Simulation summary

We ran SevenNet-0 (machine-learned potential) on monoclinic Zr2RuGe [P2_1/m, #11] (remark: without LO-TO splitting) and found that its ω_max(Γ) is 222 cm^-1.

We ran HSE06 on tetragonal Ca2PoTe [P4/mmm, #123] and found that its calculated bandgap is 2.2 eV.

We ran PBEsol on rhombohedral Mo2O3 (dimolybdenum trioxide) [R-3c, #167] (+1.5% uniaxial strain parallel to [11-20]) and found that its mean atomic volume is 10 Å³ per atom.

When tetragonal Rb2Cd2H4ClF [I4/mmm, #139] is calculated with r2SCAN, the density of states within about 0.2 eV of the Fermi energy is 0.055 states/eV per atom.

We ran LDA on trigonal W4S5Se3 [P3m1, #156] (P = 0.5 GPa) and found that its calculated lowest direct band-gap energy E_dir is 0.601 eV.

We ran r2SCAN on tetragonal KTl2NbSe4 [I-42m, #121] and found that its calculated lowest direct band-gap energy E_dir is 2.201 eV.

When L12 TiRh3 (-3% uniaxial strain parallel to [001]) is calculated with r2SCAN, the density of states within about 0.2 eV of the Fermi energy is 0.871 states/eV per atom, the mean Fermi speed is 4.240 10⁵ m/s, the energy relative to the unstrained structure is 10.25 meV atom⁻¹ and the uniaxial stress σ (positive in tension) is -7.814 GPa.

We ran SevenNet-0 (machine-learned potential) on cubic VNi5 [F-43m, #216] and found that its formation energy from the elements is 0.0 eV per atom.

We ran PBEsol on tetragonal K2MgGeTe4 [I-42m, #121] and found that its direction-averaged hole mass m_h (harmonic mean) is 0.596 m0, its polycrystalline shear modulus in the Voigt-Reuss-Hill approximation is 10.72 GPa, its Hill-averaged Young's modulus is 27.20 GPa, its elastic tensor component C11 is 32.80 GPa and its elastic tensor component C12 is 12.19 GPa.

We ran MS2 on rhombohedral W2O3 (tungsten sesquioxide) [R-3c, #167] (remark: doubtful: it includes the strain energy of another functional's geometry) and found that its formation energy from the elements is -1.6 eV per atom.

We ran WC on trigonal Hf3ZrC2S2 [P3m1, #156] and found that its density of states within about 0.2 eV of the Fermi energy is 0.194 states/eV per atom.

When orthorhombic MgZn3Se2Te2 [Amm2, #38] is calculated with vdW-DF3-opt1, the direction-averaged hole mass m_h (harmonic mean) is 0.226 m0.

We ran PBEsol on LiLaTe2 [P3m1] and found that its direction-averaged hole mass m_h (harmonic mean) is 0.501 m0, its polycrystalline shear modulus in the Voigt-Reuss-Hill approximation is 6.40 GPa, its Hill-averaged Young's modulus is 17.80 GPa, its elastic tensor component C11 is 52.16 GPa and its elastic tensor component C12 is 17.48 GPa.

When orthorhombic CTe2 (carbon ditelluride) [Ibam, #72] is calculated with PET-OMAD-S+D3(BJ) (machine-learned potential) (remark: doubtful: it relaxed to a cell whose proportions differ from the given one's by over 8%), the frequency of the lowest Γ-point optical mode (negative values denote imaginary frequencies) is 41.25 cm^-1.

When hexagonal Ti6InGa [P-6m2, #187] is calculated with PBEsol, the B_0 is 123 GPa.

We ran MACE-MPA-0 (machine-learned potential) on cubic spinel cadmium indium oxide and found that its mean atomic volume is 14 Å³ per atom. When it is measured, the volume is 13.75 Å³/atom (diffraction).

When rhombohedral Ca2Pd3Zn [R-3m, #166] is calculated with HSE06, the calculated bandgap is 0.0 eV.

We ran r2SCAN+rVV10 on monoclinic Mg2MnI6 [C2/m, #12] and found that its magnetic moment is 0.6 μB per atom.

When rhombohedral perovskite potassium metaniobate (+4.5% uniaxial strain parallel to [11-20]) is calculated with PBEsol, the energy relative to the unstrained structure is 11.62 meV atom⁻¹ and the uniaxial stress σ (positive in tension) is 6.881 GPa.

We ran GLLB-SC on rhombohedral Pb2SBr2 [R-3m, #166] and found that its direction-averaged hole mass m_h (harmonic mean) is 0.531 m0.

When monoclinic Ga3PAsSb [Cm, #8] is calculated with r2SCAN, the longitudinal sound speed in the polycrystalline material is 5.051 km s⁻¹, the transverse sound velocity v_t of the polycrystalline aggregate is 2.982 km s⁻¹ and the θ_D^el is 342.3 K.

When tetragonal LaAuAs [I4_1md, #109] is calculated with AM05+SOC, the calculated bandgap is 0.0 eV.

When trigonal In2CF2 [P-3m1, #164] is calculated with PBE0, the calculated bandgap is 1.0 eV.

We ran r2SCAN on tetragonal Na2GaAlO4 [I-4, #82] and found that its average electron effective mass is 0.40 m0.